First-principles data

DFT-PBEsol run on Y2ScAlO6 (P-6m2), at 1.5 GPa finished: cell parameter a = 3.500 angstrom, lattice constant c = 11.70 angstrom, theoretical density = 4.626 g/cm3, mean nearest-neighbor separation = 2.003 angstrom, shortest bond length from Y to its first coordination sphere = 2.249 angstrom, first-shell Y bond distance (max.) = 2.264 angstrom
DFT-r2SCAN run on YSc2AlN4 (Cm), (100) plane strained biaxially by -1.5% finished: cell parameter a = 10.58 angstrom, b lattice parameter = 3.116 angstrom, lattice constant c = 5.566 angstrom, theoretical density = 4.790 g/cm3, mean nearest-neighbor separation = 2.136 angstrom, shortest bond length from Al to its first coordination sphere = 2.038 angstrom
DFT-PBEsol run on Nb2NAsO (P2/m), at 4 GPa finished: cell parameter a = 5.226 angstrom, b lattice parameter = 2.858 angstrom, lattice constant c = 6.367 angstrom, theoretical density = 5.520 g/cm3, mean nearest-neighbor separation = 2.165 angstrom, shortest bond length from N to its first coordination sphere = 2.033 angstrom
PBE+U run on Eu2Cu5Si8 (P-3m1) finished: cell parameter a = 4.087 angstrom, lattice constant c = 17.74 angstrom
DFT-PBEsol run on Ag3In3SnSb (Pmm2) finished: cell parameter a = 4.384 angstrom, b lattice parameter = 5.970 angstrom, lattice constant c = 7.029 angstrom, theoretical density = 8.200 g/cm3, mean nearest-neighbor separation = 2.895 angstrom, shortest bond length from Ag to its first coordination sphere = 2.823 angstrom
DFT-PBE run on SrPbSn2O6 (Amm2) finished: cell parameter a = 4.191 angstrom, b lattice parameter = 8.203 angstrom, lattice constant c = 8.125 angstrom, theoretical density = 7.469 g/cm3, mean nearest-neighbor separation = 2.176 angstrom
PBE+D3(BJ) run on hexagonal GaS, (0001) plane strained biaxially by +1% finished: cell parameter a = 3.642 angstrom, lattice constant c = 15.37 angstrom, theoretical density = 3.829 g/cm3, mean nearest-neighbor separation = 2.365 angstrom, shortest bond length from Ga to its first coordination sphere = 2.365 angstrom, first-shell Ga bond distance (max.) = 2.457 angstrom; vs measured: unstrained GaS (P63/mmc): a = 3.59 Å; unstrained GaS (hexagonal (lamellar), P63/mmc): density = 3.86 g/cm³
DFT-PBEsol run on W4MoN5 (P-6m2), +2% uniaxial strain parallel to [0001] finished: cell parameter a = 2.830 angstrom, lattice constant c = 14.64 angstrom, theoretical density = 14.74 g/cm3, mean nearest-neighbor separation = 2.181 angstrom, shortest bond length from N to its first coordination sphere = 2.151 angstrom, first-shell N bond distance (max.) = 2.231 angstrom
PBE+U run on RbVF6 (P42/mcm) finished: cell parameter a = 5.362 angstrom, lattice constant c = 10.23 angstrom
r²SCAN+D3(BJ) run on ZrSnSSe3 (P3m1), (0001) plane strained biaxially by -2.4% finished: cell parameter a = 3.685 angstrom, lattice constant c = 12.42 angstrom, theoretical density = 5.445 g/cm3, mean nearest-neighbor separation = 2.634 angstrom, shortest bond length from Se to its first coordination sphere = 2.673 angstrom, first-shell Se bond distance (max.) = 2.684 angstrom
DFT-PBEsol run on La2TiFeO6 (R-3), (0001) plane strained biaxially by -2% finished: cell parameter a = 5.487 angstrom, lattice constant c = 13.54 angstrom, theoretical density = 6.738 g/cm3, mean nearest-neighbor separation = 2.036 angstrom, shortest bond length from Ti to its first coordination sphere = 1.944 angstrom, first-shell Ti bond distance (max.) = 1.944 angstrom
r²SCAN+rVV10 run on Mo3WTe8 (Imm2), (010) plane strained biaxially by +2% finished: cell parameter a = 3.617 angstrom, b lattice parameter = 28.12 angstrom, lattice constant c = 6.266 angstrom, theoretical density = 7.776 g/cm3, mean nearest-neighbor separation = 2.738 angstrom, shortest bond length from Te to its first coordination sphere = 2.736 angstrom
PBE+D3(BJ) run on LiBi8InTe14 (P2/m), -1.5% uniaxial strain parallel to [010] finished: cell parameter a = 7.558 angstrom, b lattice parameter = 4.310 angstrom, lattice constant c = 23.62 angstrom, theoretical density = 7.727 g/cm3, mean nearest-neighbor separation = 3.037 angstrom, shortest bond length from Bi to its first coordination sphere = 3.010 angstrom
DFT-r2SCAN run on tetragonal SrRuO3 (I4/mcm), (110) plane strained biaxially by +1.5% finished: cell parameter a = 5.542 angstrom, lattice constant c = 8.107 angstrom, theoretical density = 6.316 g/cm3, mean nearest-neighbor separation = 2.112 angstrom, shortest bond length from Ru to its first coordination sphere = 1.970 angstrom, first-shell Ru bond distance (max.) = 2.027 angstrom; vs measured: unstrained SrRuO3 (orthorhombic perovskite, Pnma): density = 6518 kg/m³
DFT-PBE run on Hf3ZrC2N2 (C2/m), (001) plane strained biaxially by -2.4% finished: cell parameter a = 10.55 angstrom, b lattice parameter = 3.183 angstrom, lattice constant c = 5.718 angstrom, theoretical density = 11.92 g/cm3, mean nearest-neighbor separation = 2.243 angstrom, shortest bond length from Zr to its first coordination sphere = 2.285 angstrom
DFT-PBEsol run on Hf3ZrN4 (Cmmm), (001) plane strained biaxially by -1.5% finished: cell parameter a = 6.279 angstrom, b lattice parameter = 8.880 angstrom, lattice constant c = 3.221 angstrom, theoretical density = 12.63 g/cm3, mean nearest-neighbor separation = 2.213 angstrom, shortest bond length from N to its first coordination sphere = 2.192 angstrom
DFT-PBEsol run on GaAlAsSb (R3m) finished: cell parameter a = 4.188 angstrom, lattice constant c = 20.53 angstrom, theoretical density = 4.688 g/cm3, mean nearest-neighbor separation = 2.516 angstrom, shortest bond length from Ga to its first coordination sphere = 2.532 angstrom, first-shell Ga bond distance (max.) = 2.644 angstrom
PBE+U run on CaCoP2O7 (P-1) finished: cell parameter a = 6.371 angstrom, b lattice parameter = 6.595 angstrom, lattice constant c = 6.975 angstrom
DFT-PBE run on CoNi2Zr4P8 (P-4m2) finished: cell parameter a = 3.595 angstrom, lattice constant c = 17.64 angstrom
DFT-r2SCAN run on ZrTiSi2 (Pmmm), at 4 GPa finished: cell parameter a = 3.773 angstrom, b lattice parameter = 3.860 angstrom, lattice constant c = 4.318 angstrom, theoretical density = 5.156 g/cm3, mean nearest-neighbor separation = 2.699 angstrom, shortest bond length from Ti to its first coordination sphere = 2.699 angstrom
DFT-PBEsol run on BaSrZrSnO6 (F-43m) finished: cell parameter a = 8.238 angstrom, theoretical density = 6.308 g/cm3, mean nearest-neighbor separation = 2.226 angstrom, shortest bond length from O to its first coordination sphere = 2.052 angstrom, first-shell O bond distance (max.) = 2.067 angstrom
DFT-r2SCAN run on B1 SrSe finished: cell parameter a = 6.282 angstrom, theoretical density = 4.463 g/cm3, mean nearest-neighbor separation = 3.141 angstrom; vs measured: a = 6.237 Å, density = 4.54 g/cm³
rev-vdW-DF2 run on Mn2AsCl (P4mm) finished: cell parameter a = 3.902 angstrom, lattice constant c = 5.330 angstrom, theoretical density = 4.506 g/cm3, mean nearest-neighbor separation = 2.427 angstrom, shortest bond length from As to its first coordination sphere = 2.453 angstrom, first-shell As bond distance (max.) = 2.453 angstrom
DFT-PBEsol run on ZrTa4C5 (R-3m), (0001) plane strained biaxially by -1.5% finished: cell parameter a = 3.120 angstrom, lattice constant c = 39.27 angstrom, theoretical density = 13.17 g/cm3, mean nearest-neighbor separation = 2.215 angstrom, shortest bond length from C to its first coordination sphere = 2.198 angstrom, first-shell C bond distance (max.) = 2.291 angstrom
DFT-PBEsol run on Bi2FeNiO6 (R3), +0.75% uniaxial strain parallel to [0001] finished: cell parameter a = 5.446 angstrom, lattice constant c = 13.27 angstrom, theoretical density = 9.189 g/cm3, mean nearest-neighbor separation = 2.005 angstrom, shortest bond length from Ni to its first coordination sphere = 1.981 angstrom, first-shell Ni bond distance (max.) = 2.058 angstrom
DFT-PBEsol run on Au4Pb2P3Sb (Cm), -1% uniaxial strain parallel to [100] finished: cell parameter a = 11.50 angstrom, b lattice parameter = 3.380 angstrom, lattice constant c = 11.69 angstrom, theoretical density = 10.37 g/cm3, mean nearest-neighbor separation = 2.426 angstrom, shortest bond length from Au to its first coordination sphere = 2.280 angstrom
DFT-r2SCAN run on WTiO4 (I-4m2), (001) plane strained biaxially by +1.5% finished: cell parameter a = 3.970 angstrom, lattice constant c = 8.590 angstrom, theoretical density = 7.255 g/cm3, mean nearest-neighbor separation = 1.987 angstrom, shortest bond length from Ti to its first coordination sphere = 1.988 angstrom, first-shell Ti bond distance (max.) = 2.085 angstrom
DFT-PBE run on HfWO5 (I4mm) finished: cell parameter a = 5.331 angstrom, lattice constant c = 9.687 angstrom, theoretical density = 5.335 g/cm3, mean nearest-neighbor separation = 1.880 angstrom, shortest bond length from O to its first coordination sphere = 1.827 angstrom, first-shell O bond distance (max.) = 2.028 angstrom
PBE+D3(BJ) run on Sb2Se3 (Pnma) finished: cell parameter a = 11.68 angstrom, b lattice parameter = 3.989 angstrom, lattice constant c = 11.31 angstrom, theoretical density = 6.056 g/cm3, mean nearest-neighbor separation = 2.692 angstrom; vs measured: a = 11.788, b = 3.979, c = 11.635 Å (300 K, powder XRD, on the paper's own axes), density = 5.8 g/cm³ (orthorhombic)
DFT-PBE run on NbSbO5 (Cc), -2.4% biaxial strain in the (001) plane finished: cell parameter a = 12.77 angstrom, b lattice parameter = 4.764 angstrom, lattice constant c = 5.606 angstrom, theoretical density = 5.887 g/cm3, mean nearest-neighbor separation = 1.918 angstrom, shortest bond length from Sb to its first coordination sphere = 1.948 angstrom
PBE+U run on Rb2LiCo3F12 (C2/m) finished: cell parameter a = 12.26 angstrom, b lattice parameter = 7.380 angstrom, lattice constant c = 7.160 angstrom, lattice angle β of the conventional cell = 123.0 °
DFT-r2SCAN run on TiNbCo6 (P4/mmm) finished: cell parameter a = 3.574 angstrom, lattice constant c = 7.131 angstrom, theoretical density = 9.011 g/cm3, mean nearest-neighbor separation = 2.512 angstrom, shortest bond length from Nb to its first coordination sphere = 2.527 angstrom, first-shell Nb bond distance (max.) = 2.542 angstrom